Calculated properties

1. F₄RbY [R3̄m]: PET-MAD-S 1.6+D3(BJ) (machine-learned potential) heat of formation -4.04 eV/atom
2. BiHf₆Sb [P6̄m2]: LDA (remark: doubtful: it includes the strain energy of another functional's geometry) heat of formation -0.15 eV/atom
3. Y2Mg3Cd5 [Amm2]: PBEsol heat of formation -0.10 eV/atom
4. Fe2RhCo [Cmmm]: PBEsol heat of formation 0.01 eV/atom
5. S₃SeTa₂ [P3m1]: MACE-MPA-0 (machine-learned potential) (remark: doubtful: it includes the strain energy of another functional's geometry) heat of formation -0.98 eV/atom
6. AlCo₂Cu₂In [P6̄m2]: LDA (remark: doubtful: it includes the strain energy of another functional's geometry) heat of formation 0.03 eV/atom
7. CsI₆Pb₂Rb [P4/mmm]: r²SCAN (remark: doubtful: it includes the strain energy of another functional's geometry) heat of formation -1.28 eV/atom
8. zinc germanium nitride (ZnGeN₂) [R3m]: PET-MAD-S 1.6 (machine-learned potential) heat of formation -0.19 eV/atom
9. PtSi₂Zr [Pmn2₁]: PET-OMat-S (machine-learned potential) heat of formation -0.71 eV/atom
10. Pb₃V [Pm3̄n]: SevenNet-l3i5 (machine-learned potential) heat of formation 0.46 eV/atom
11. chalcopyrite CuInS2 [I-42d]: PBEsol (remark: doubtful: it includes the strain energy of another functional's geometry) heat of formation -0.51 eV/atom; vs expt.: formation enthalpy -221.7 kJ/mol
12. HfS₈Sn₂Ti [C2/m]: AM05 (remark: doubtful: it includes the strain energy of another functional's geometry) heat of formation -0.81 eV/atom
13. Al₂TaTi [I4/mmm]: PBE heat of formation -0.33 eV/atom
14. Cd₂O₆SnZn₃ [P3m1]: LDA (remark: doubtful: it includes the strain energy of another functional's geometry) heat of formation -1.32 eV/atom
15. L10 NiPt [P4/mmm]: LDA heat of formation -0.08 eV/atom; vs expt.: Pt0.5Ni0.5 (alloy, Fm-3m): formation enthalpy -9.264 kJ/mol (298 K, solid solution, from solid Pt and Ni)
16. NbNi₂Zr [Pm]: PET-OMat-S (machine-learned potential) heat of formation -0.28 eV/atom
17. AlTe₄V [I4̄]: PET-OMat-S (machine-learned potential) heat of formation -0.17 eV/atom
18. ScMn4AlO7 [P63/mmc]: PBE+U heat of formation -2.59 eV/atom
19. NbO₅Ta [I4mm]: r²SCAN (remark: doubtful: it includes the strain energy of another functional's geometry) heat of formation -2.76 eV/atom
20. B1 sodium chloride: r²SCAN heat of formation -2.09 eV/atom; vs expt.: formation enthalpy -410.9 kJ/mol, or -2.129 eV/atom (rock salt (B1), 298 K)
21. PtNiSi [P3m1]: vdW-DF2 (remark: doubtful: it includes the strain energy of another functional's geometry) heat of formation -0.28 eV/atom
22. Mo₃Te₈W [P6̄m2]: PET-MAD-S 1.6 (machine-learned potential) (remark: doubtful: it includes the strain energy of another functional's geometry) heat of formation -0.24 eV/atom
23. Au₈Ca₃ [Im3̄m]: SCAN (remark: doubtful: it includes the strain energy of another functional's geometry) heat of formation -0.60 eV/atom
24. YZn3C2 [P6/mmm]: r²SCAN+rVV10 heat of formation 0.56 eV/atom